Computed values

When Ni2YF7 (space group No. 62) is calculated with r²SCAN+U, the ΔEf is -3.14 eV atom⁻¹.
When Bi3GaAg3Sc (space group No. 123) (NM calculation) is calculated with r²SCAN+rVV10, the ΔEf is -0.16 eV atom⁻¹.
When the (221) surface of TiRe (space group Pm-3m) is calculated with r2SCAN meta-GGA, the work function φ is 4.21 eV.
We ran HSE06 hybrid DFT on KGa2Te6Cl9 (space group P1) and found that its calculated minimum direct band gap is 2.38 eV and its calculated SOC-corrected band gap is 2.19 eV.
We ran r²SCAN+U on MnFeO(PO4) (space group P4122) and found that its magnetic moment per atom is 0.00 μB/atom.
When MnGeO4 (space group No. 109) is calculated with r2SCAN meta-GGA, the bulk modulus K is 254 GPa.
When Ge2MoS7 (space group P2) is calculated with r2SCAN meta-GGA, the volume is 24.1 Å³/atom.
We ran r²SCAN+rVV10 on Zn5CN2 (space group No. 4) and found that its density ρ is 5.56 g/cm^3, its signed distance to the hull of all other phases (positive above) is 38 meV atom⁻¹, its cohesive energy is 3.26 eV atom⁻¹ and its DOS at EF is 0.10 per eV per atom.
We ran r2SCAN meta-GGA on Zn2CuO3 (space group No. 6) and found that its volume is 11.4 Å³/atom.
We ran r²SCAN+U+rVV10 on FeCuRb2Cl6 (space group No. 225) and found that its ΔEf is -1.51 eV atom⁻¹.
When Ba3MoOSe4 (space group C2/m) is calculated with r2SCAN meta-GGA, the density ρ is 5.21 g/cm^3, the signed distance to the hull of all other phases (positive above) is 69 meV atom⁻¹, the cohesive energy is 4.75 eV atom⁻¹ and the DOS at EF is 0.10 per eV per atom.
When Tl2MgSnTe4 (space group P4/nbm) is calculated with G0W0 from r²SCAN (with r²SCAN's spin-orbit coupling added), the calculated lowest direct energy gap at the G0W0 level including spin–orbit interaction is 1.11 eV and the calculated G₀W₀+SOC gap difference Eg(direct) − Eg(fundamental) is 0.50 eV.
We ran r²SCAN+U on CrMn3CuO8 (space group No. 160) and found that its volume is 10.7 Å³/atom.
When Ga2Rh8Ni3Mg3 (space group No. 221) is calculated with r2SCAN meta-GGA, the density ρ is 9.33 g/cm^3, the signed distance to the hull of all other phases (positive above) is 62 meV atom⁻¹, the cohesive energy is 4.64 eV atom⁻¹ and the DOS at EF is 0.37 per eV per atom.
When ZrMn5O8 (space group No. 20) is calculated with r2SCAN meta-GGA, the magnetic moment per atom is 0.00 μB/atom.
We ran r²SCAN+U on CaBiFeO4 (space group P21/c) and found that its volume is 15.4 Å³/atom.
When HfTi5Cr6Ge6 (space group Amm2) (double counting: fixed, bands: pbesol, kelvin: 600) is calculated with PBEsol+DMFT at 600 K with a fixed double counting, the proportion of states on the magnetic ions at the poorer edge of the DMFT band gap, defined as 0 if the gap is absent or set by a broad band is 0.00 %.
When RaSiF6 (space group F-43m) is calculated with AFQMC on the volume (with the RPA's size correction), the V_AFQMC is 16.84 Å³/atom, the AFQMC volume correction is -1.3 % and the bulk modulus from auxiliary-field quantum Monte Carlo is 33 GPa.
We ran r2SCAN meta-GGA on ScLaSr3As4 (space group No. 62) and found that its ΔEf is -1.46 eV atom⁻¹.
When W2Si2O7 (space group No. 12) is calculated with HSE06 hybrid DFT, the calculated minimum direct band gap is 3.00 eV, the density ρ is 7.05 g/cm^3 and the signed distance to the hull of all other phases (positive above) is 324 meV atom⁻¹.
When RuSc2FeTe6 (space group No. 123) is calculated with r²SCAN+rVV10, the magnetic moment per atom is 0.04 μB/atom.
We ran HSE06 hybrid DFT on GaAlO3 (space group R3c) and found that its calculated VBM–CBM gap is 5.88 eV. Experiment gives GaAlO3 (alloy, R-3c) a band gap of 6.45 eV (film, XPS energy-loss onset).
We ran r2SCAN meta-GGA on Ga5Ge2 (space group No. 62) and found that its density ρ is 4.80 g/cm^3, its signed distance to the hull of all other phases (positive above) is 2 meV atom⁻¹ and its cohesive energy is 3.13 eV atom⁻¹.
When Co4Mo3MgGe4 (space group No. 121) is calculated with HSE06 hybrid DFT, the calculated VBM–CBM gap is 0.70 eV.
When SrC2 (strontium carbide) (space group No. 13) is calculated with r2SCAN meta-GGA, the density ρ is 3.62 g/cm^3, the signed distance to the hull of all other phases (positive above) is 58 meV atom⁻¹ and the cohesive energy is 5.76 eV atom⁻¹. Measurements on SrC2 (tetragonal, I4/mmm) find a density of 3.2 g/cm³.
When Mn4SiO10 (space group No. 113) is calculated with r2SCAN meta-GGA, the largest atomic magnetic moment is 2.40 μB, the saturation magnetization is 0.00 T and the magnetic energy difference ΔE = E_other − EFM (lowest-energy other order) is -55 meV per magnetic atom.
We ran r2SCAN meta-GGA on Ga2ZnSiN4 (space group No. 121) and found that its ΔEf is -0.80 eV atom⁻¹.
We ran r2SCAN meta-GGA on Au5La3Si2 (space group No. 63) and found that its ΔEf is -0.83 eV atom⁻¹.
When WTaCuO7 (space group No. 1) is calculated with r²SCAN+rVV10, the largest atomic magnetic moment is 0.95 μB, the saturation magnetization is 0.00 T and the magnetic energy difference ΔE = E_other − EFM (lowest-energy other order) is -56 meV per magnetic atom.
When C14 Co3W2Si is calculated with r2SCAN meta-GGA (remark: the magnetic order is undecided), the largest atomic magnetic moment is 0.22 μB, the saturation magnetization is 0.13 T, the Fermi-level spin polarization magnitude is 18 % and the magnetic energy difference ΔE = E_other − EFM (lowest-energy other order) is 3 meV per magnetic atom.
We ran r2SCAN meta-GGA on Ni4Co2Si3 (space group No. 62) and found that its volume is 10.6 Å³/atom.
We ran HSE06 hybrid DFT on AlBeZnLiO4 (space group No. 82) and found that its calculated VBM–CBM gap is 5.71 eV.